First-principles data

SrAu2GeS2Se2 [No. 5] | PET-OMat-S (machine-learned potential) | heat of formation -0.68 eV/atom
Mn4HgSeTe4 [No. 82] | WC (remark: not the ground state; doubtful: it includes the strain energy of another functional's geometry) | heat of formation 0.01 eV/atom
TaVNi6 [Cmmm], +3% uniaxial strain along [100] | HISS | DOS near EF (about ±0.2 eV) 0.291 states/eV per atom | strain-induced change in total energy 9.186 meV/atom | uniaxial stress (tension positive) 8.709 GPa
MgTe [R-3m] | PBEsol on HSE06 bands with spin–orbit coupling (remark: doubtful) | orientation-averaged electron mobility at 300 K 104.6 cm²/(V s) | basal-plane component of the electron mobility tensor at 300 K 122.4 cm²/(V s) | electron mobility parallel to c at 300 K 69.11 cm²/(V s) | mean mobility of electrons parallel to the strained plane at T = 300 K 122.4 cm²/(V s) | electron mobility perpendicular to the strained plane at 300 K 69.11 cm²/(V s) | directionally averaged hole mobility at 300 K 70.76 cm²/(V s)
CoIr3Sb4Te4 [R3], -2.4% biaxial strain in the (0001) plane | HSE03 | computed Eg^dir 1.173 eV
AgBr3 [R-3m] | PBEsol | lowest zone-center optical phonon frequency (negative if imaginary) 51.02 cm⁻¹
Y2Br4ICl [Cm] | r²SCAN+rVV10 | hole effective mass (harmonic mean over directions) 1.564 mₑ
scheelite scandium vanadate, -1.5% biaxial strain parallel to (001) | r²SCAN+D3(BJ) (remark: without LO-TO splitting) | highest optical phonon frequency at Γ 861 cm⁻¹; vs measured: unstrained ScVO4 (I41/a): highest zone-centre phonon = 826.1 cm⁻¹ (powder, Raman)
potassium tantalate (KTaO3) [No. 148] | PET-OMat-S (machine-learned potential) | lattice thermal conductivity (κxx + κyy + κzz)/3 at 300 K 3.605 W/m-K | in-plane (⊥ c) lattice thermal conductivity at 300 K 4.459 W/m-K | lattice thermal conductivity parallel to c (300 K) 1.899 W/m-K | mean κ_lat of the monoisotopic crystal at T = 300 K 3.610 W/m-K; vs measured: KTaO3 (Pm-3m): thermal conductivity = 13.1 W/(m K) (300 K), thermal conductivity = 13.4 W/(m K) (300 K, 3-omega)
Ag2Al2TeSe3 [Pm] | PET-MAD-S 1.6 (machine-learned potential) | VRH shear modulus G 13.39 GPa | Young's modulus (Voigt–Reuss–Hill average) 36.69 GPa | maximum phonon frequency at Γ (simulation cell) 426.8 cm⁻¹ | excess enthalpy over a mechanical mixture of Pmn21 AgAlTe2 and Pmn21 AgAlSe2 8.143 meV/atom | ν_VRH 0.370 | longitudinal sound speed in the polycrystalline material 3.613 km/s
HfZrS4 [No. 12], -4.5% strain applied along the [010] axis | r²SCAN+D3(BJ) | volume per atom 22.3 A^3/atom
SrSi4O9 [No. 5] | PBEsol | incompressibility 149 GPa
CsCdAs [No. 129] | GW (G₀W₀@HSE06) | computed Eg^dir 1.060 eV
Ti2GaGe3 [No. 38], +2.4% (001) biaxial strain, out-of-plane dimension fixed | PBEsol (remark: without LO-TO splitting) | highest optical phonon frequency at Γ 270 cm⁻¹
Pb2CdSnS4 [No. 166], lattice parameters set to Pb2CdSnSe4 values | r2SCAN (remark: without LO-TO splitting) | highest optical phonon frequency at Γ 215 cm⁻¹
AlB4N4P [R3m], +1.2% shear strain between [11-20] and [1-100] | HSE06 (remark: doubtful) | computed Eg^dir 2.243 eV
Zr3SiSe [Cmcm], +1.6% biaxial strain in the (001) plane | r2SCAN | volume per atom 21.2 A^3/atom
HfIrSb [No. 216], lattice parameters set to TiIrSb values | PBEsol (remark: without LO-TO splitting) | highest optical phonon frequency at Γ 207 cm⁻¹
cubic BAs [F-43m], -3% uniaxial strain along [001] | r2SCAN | computed bandgap 0.77 eV; vs measured: unstrained BAs (zincblende, F-43m): band gap = 1.83 eV (single crystal, UV-Vis transmission)
HfSnSe2Te2 [P-3m1] | HSE06 | computed bandgap 0.00 eV
TiVC2 [No. 194] | rSCAN (remark: doubtful: it includes the strain energy of another functional's geometry) | heat of formation -0.75 eV/atom
MgCd2Hg2Te5 [No. 44] | r2SCAN (remark: without LO-TO splitting) | highest optical phonon frequency at Γ 263 cm⁻¹
ScZnRhO4 [Imma], +1.5% biaxial strain in the (100) plane | HISS | computed Eg^dir 3.657 eV
CsAgBr2 [No. 129] | LDA+SOC (remark: doubtful: it includes the strain energy of another functional's geometry) | heat of formation -1.25 eV/atom